## TiAl [I4$_{1}$/amd]
LDA results
calculated band gap: 0.00 eV
lab value: TiAl (P4/mmm): band gap 0 eV (metallic, no gap)

## CsI [Fm$\bar{3}$m]
GGA-PBEsol results
calculated band gap: 3.89 eV
lab value: CsI (CsCl type, Pm-3m): band gap 6.1 eV

## Li$_{2}$O [Fm$\bar{3}$m]
PBE0@PBE results
calculated band gap: 7.36 eV
lab value: band gap 8.0 eV (single crystal)

## MgZnTe$_{2}$ [P$\bar{4}$m2], biaxially strained by -4.5% in the (001) plane
HSE06 results
calculated band gap: 2.53 eV